Simulation summary

orthorhombic lanthanum iron oxide | PBEsol | m_spin(Fe) 2.38 μ_B [measured: ordered moment 4.65 μB (for Fe, 43 K, neutron powder diffraction)]
Mg2Si (Fm-3m) | AM05 | heat of formation -0.12 eV atom⁻¹ [measured: formation enthalpy -67 kJ/mol]
YCrO4 (I41/amd) | PBEsol | lattice parameter a 7.087 Å | c-axis lattice parameter 6.199 Å [measured: a = 7.089, c = 6.281 Å (zircon, 300 K, powder XRD)]
zircon-type holmium vanadate | LAK | G_iso 53.5 GPa | polycrystalline Young's modulus E 143 GPa | Poisson's ratio (polycrystalline average) 0.334 | elastic tensor component C11 253 GPa | elastic tensor component C12 56.4 GPa | elastic tensor component C13 92.9 GPa [measured: C11 246.4 GPa]